When Heusler MnPd2Ge (space group Fm-3m) is calculated with optPBE-vdW, the formation energy is -0.27 eV/atom. We ran r2SCAN+rVV10 on BiSbS₃ (space group Pmn2₁) and found that its formation energy is -0.45 eV/atom. We ran PET-OMat-S (machine-learned potential) on Sc2TeSe (space group R-3m) and found that its formation energy is -1.37 eV/atom. We ran HSE06 hybrid DFT on the silver copper hafnium selenide AgCuHfSe₃ (space group Cmcm) (lattice parameters set to InCuHfSe₃ values) and found that its computed smallest direct gap is 0.791 eV. When the magnesium tin phosphide MgSnP₂ (space group I-42d) is calculated with DFT (PBEsol), the highest zone-centre vibration of the computed cell is 359.1 cm⁻¹. We ran r2SCAN+D3(BJ) on NbOClBr₂ (space group C2) and found that its lattice constant a is 13.01 Å, its lattice constant b is 3.897 Å, its lattice constant c is 11.25 Å, its density is 3.998 g/cm³, its mean distance to the nearest neighbour is 2.196 Å and its β of the conventional cell is 117.6 °. When the Ba-Ca-Sn compound BaCa₃Sn₈ (space group R32) is calculated with rev-vdW-DF2 (remark: doubtful: it includes the strain energy of another functional's geometry), the formation energy is -0.35 eV/atom. We ran DFT (PBEsol) on beryllia (BeO) (space group P6₃/m) (at 4.5 GPa) (remark: without LO-TO splitting) and found that its highest zone-center phonon is 1074 cm-1. As measured, BeO (bromellite, P63mc) at ambient pressure has a highest zone-centre phonon of 1097 cm⁻¹ (Raman). When the zinc aluminum tin nitride ZnAl₂SnN₄ (space group Pm) is calculated with r2SCAN meta-GGA, the electron effective mass is 0.20 m_e. We ran r2SCAN meta-GGA on the palladium ruthenium germanide PdRuGe (space group P6₃/mmc) (remark: doubtful) and found that its Drude plasma energy (in the basal plane) is 3.976 eV. We ran DFT (PBEsol) on the magnesium zinc oxide Mg₄ZnO₅ (space group Immm) and found that its transverse speed of sound in a polycrystal is 5.123 km/s and its elastic Debye temperature is 799.5 K. We ran SevenNet-l3i5 (machine-learned potential) on BaIrSiO₆ (space group P312) (uniaxial strain ∥ [11-20]: +2%, transverse dimensions constant) and found that its lowest optical phonon at the zone centre (negative if imaginary) is 80.25 cm⁻¹. We ran DFT (PBEsol) on t-lanthanum orthoniobate and found that its formation energy is -3.26 eV/atom. When the magnesium indium aluminum telluride MgInAlTe₄ (space group I-4) (uniaxial strain ∥ [100]: +1%) is calculated with r2SCAN meta-GGA, the lowest optical phonon at the zone centre (negative if imaginary) is 56.10 cm⁻¹, the mean electronic relative permittivity is 6.891 and the long-wavelength refractive index (mean over directions) is 2.625. When MgBeCd4Se2Te4 (space group C2) (+2% uniaxial strain along [010]) is calculated with BEEF-vdW, the energy relative to the unstrained cell is 0.962 meV/atom and the uniaxial stress, positive in tension is 0.547 GPa. We ran HSE06 hybrid DFT on the barium strontium gallium oxide BaSrGa₄O₈ (space group P-31m) (lattice parameters set to BaSrAl₄O₈ values) and found that its mean distance to the nearest neighbour is 1.936 Å and its mean distance from the Ga site to its 4 nearest neighbours is 1.814 Å. When baddeleyite-type titania (space group P2₁/c) (biaxial ε∥ = +1.5%, (001) plane) is calculated with DFT (PBEsol), the lattice constant a is 4.852 Å, the lattice constant b is 4.934 Å, the lattice constant c is 4.964 Å, the density is 4.546 g/cm³, the mean distance to the nearest neighbour is 1.927 Å and the shortest distance from O to its first shell of neighbours is 1.886 Å. In experiments on unstrained TiO2 (akaogiite, P21/c), the density is 4.72 g/cm³. When RbHgBiBr₃Cl₃ (space group P1) is calculated with AM05, the formation energy is -1.12 eV/atom. We ran r2SCAN meta-GGA on Zn₆S₅Se (space group Pmm2) and found that its computed smallest direct gap is 2.379 eV. When Li₂ZnGeTe₄ (space group I-4) is calculated with PET-OMat-S (machine-learned potential) (remark: without LO-TO splitting), the highest zone-center phonon is 318 cm-1. When FeSeS (space group Pmn2₁) (strained +2.25% in shear between [010] and [001]) is calculated with vdW-DF-C09, the computed smallest direct gap is 0.837 eV. We ran HSE06 hybrid DFT on the calcium dysprosium sulfide Ca₂DyS₃ (space group P-3m1) and found that its volume is 23.5 Å³/atom. When PtTiTe3S (space group P3m1) is calculated with DFT-LDA, the magnetic moment is 0.03 μB/atom. We ran r2SCAN meta-GGA on wurtzite-derived Zn₂PN₃ and found that its lattice constant a is 9.329 Å, its lattice constant b is 5.448 Å, its lattice constant c is 4.931 Å, its density is 5.400 g/cm³ and its mean distance to the nearest neighbour is 1.756 Å. When it is measured, a = 9.418, b = 5.44, c = 4.948 Å (powder X-ray diffraction, on the paper's own axes). We ran DFT (PBEsol) on K₂MoOF₅ (space group I4mm) (remark: doubtful: two programs disagree under PBEsol) and found that its volume is 16.8 Å³/atom. When Mg4Zn2GeO8 (space group I4/mmm) is calculated with MACE-MPA-0 (machine-learned potential), the formation energy is -2.28 eV/atom. When the indium gallium aluminum antimonide InGa₃AlSb₅ (space group R3m) (biaxial ε∥ = -2%, (0001) plane) is calculated with r2SCAN meta-GGA, the strain normal to the (0001) plane is 0.989 %. We ran rev-vdW-DF2 on the Ru-Rh-Cd-Sn compound RuRhCdSn (space group F-43m) and found that its elastic constant C44 is 86.23 GPa, its Poisson's ratio (Hill average) is 0.315, its longitudinal speed of sound in a polycrystal is 4.974 km/s, its transverse speed of sound in a polycrystal is 2.586 km/s and its elastic Debye temperature is 339.2 K. We ran r2SCAN+rVV10 on the Ni-Al-Ga compound Ni₂AlGa (space group P4/mmm) (lattice parameters set to Pd₂AlGa values) and found that its density of states within about 0.2 eV of the Fermi level is 0.494 states/eV per atom, its mean Fermi velocity is 6.195 10⁵ m/s and its largest spin moment on one atom is 0.000 μB. When Ba2NiLi (space group R3m) is calculated with DFT (PBEsol), the volume is 34.2 Å³/atom. We ran r2SCAN meta-GGA on MgTi2O4 (space group Fd-3m) (+2% biaxial strain in the (110) plane) and found that its density of states within about 0.4 eV of the Fermi level is 0.615 states/eV per atom, its energy relative to the unstrained cell is 7.200 meV/atom and its mean in-plane stress, positive in tension is 5.318 GPa. We ran PET-OMat-S (machine-learned potential) on the silver zinc tin telluride Ag₂ZnSnTe₄ (space group I-4) (under biaxial strain of +2.25% in the (001) plane, other dimensions fixed) and found that its energy relative to the unstrained cell is 8.257 meV/atom and its mean in-plane stress, positive in tension is 1.674 GPa.